[PBEsol] NaSnS2 (space group R-3m), (11-20) surface, 3.8 Å film: surface energy = 0.4 J/m²
[PBE0@PBE] antiperovskite Ca₃NBi: computed band gap = 1.8 eV
[PBE] GaAgCs₂F₆ (space group Fm3̄m): mean electronic relative permittivity = 2.582, long-wavelength refractive index (mean over directions) = 1.607, birefringence (extraordinary less ordinary index) = 0.000
[rev-vdW-DF2] cubic strontium difluoride(111) surface, 10.1 Å slab (remark: doubtful: it includes the strain energy of another functional's geometry): surface energy = 0.5 J/m² [measured: surface energy = 0.42 J/m² (single crystal, (111) face, cleavage)]
[rev-vdW-DF2] zinc-blende tantalum monocarbide(110) surface, 6.8 Å slab (remark: doubtful: it includes the strain energy of another functional's geometry): surface energy = 2.4 J/m² [measured: TaC (phase not stated): mean surface energy = 1.29 J/m² (1373 K)]
[LAK] rutile manganese difluoride (space group P4₂/mnm), selenium-for-fluorine substitution (SeF), 1 out of 16: largest spin moment on one atom = 4.621 μB
[Stillinger-Weber (force field)] ordered Hg₀.₄Zn₀.₆S (space group R3m): volume = 22 Å³ per atom
[PBEsol] CoAgAl2 (space group P4/mmm), Ge substituting for Al, under -2.4% of biaxial strain in the (001) plane (on the ordered crystal's own axes), 25% Ge: density of states within about 0.4 eV of the Fermi level = 0.471 states/eV per atom, spin polarisation near the Fermi level = -1.41 %, net spin moment of the cell = 1.102 μB, largest spin moment on one atom = 0.529 μB
[LDA] ordered In₀.₇₅Ga₀.₂₅Se (space group P3m1), neutral missing gallium atom (VGa), 32-atom supercell: computed gap between filled and empty levels = 0.000 eV
[rev-vdW-DF2] Al₃Ni₂Co(101̄0) surface (space group P3̄m1), 17.5 Å slab: work function = 4.6 eV
[PBE] Ta2W3CN4 (space group P-6m2): density of states within about 0.4 eV of the Fermi level = 0.395 states/eV per atom
[PBEsol] AlSb (space group Cmcm): density of states within about 0.2 eV of the Fermi level = 0.323 states/eV per atom
[r2SCAN] WNb₃Si₈ (space group Immm), neutral missing niobium atom (VNb) (site 1 of 2), 36-atom supercell: density of states within about 0.4 eV of the Fermi level = 0.343 states/eV per atom
[PBE] InTaS₂ (space group P6̄m2): density of states within about 0.2 eV of the Fermi level = 0.314 states/eV per atom, mean Fermi velocity = 5.181 10⁵ m/s
[PBEsol] SnInAg₆ (space group P4/mmm), (001) biaxial strain, ε_∥ = +3% (remark: doubtful): density of states within about 0.4 eV of the Fermi level = 0.260 states/eV per atom
[LDA] r-boron nitride, 2D slab, 2 monolayers: cleavage energy = 0.2 J/m²
[PET-OMAD-S (machine-learned potential)] ordered In₀.₅Al₀.₅N (space group P3m1): volume = 13 Å³ per atom
[PET-OMat-S+D3(BJ) (machine-learned potential)] wurtzite gallium(III) antimonide: formation energy = -0.1 eV per atom [measured: GaSb (F-43m): formation enthalpy = -41.9 kJ/mol]
[r2SCAN] ZnInAlO4 (space group R3m), (11-20) surface, 6.6 Å film: computed band gap = 2.4 eV
[PBEsol] Hf₂NO (space group R3̄m): density of states within about 0.4 eV of the Fermi level = 0.382 states/eV per atom
[PBE] ordered PbSe₀.₅S₀.₅ (space group P4/mmm): highest zone-centre vibration of the computed cell = 105.0 cm⁻¹, energy of mixing from PbS and PbSe in the Fm-3m structure = 14.08 meV/atom
[PBE+D4] barium disulfide (BaS₂) (space group C2/c), (010) surface plane, 4.8 Å slab: ionization potential = 5.3 eV
[PBE+D3(BJ)] VTaZrHfTe₈ (space group P2/m): formation energy = -0.6 eV per atom
[LDA] CuRhCs₄C₄(112̄0) surface (space group P3̄m1), 11.2 Å slab: computed band gap = 1.0 eV